Calculated properties

B3 zinc(II) oxide | PBEsol | volume: 11.8 Å³/atom; vs experimental value: ZnO (P63mc): volume = 11.90 Å³/atom (298 K, diffraction)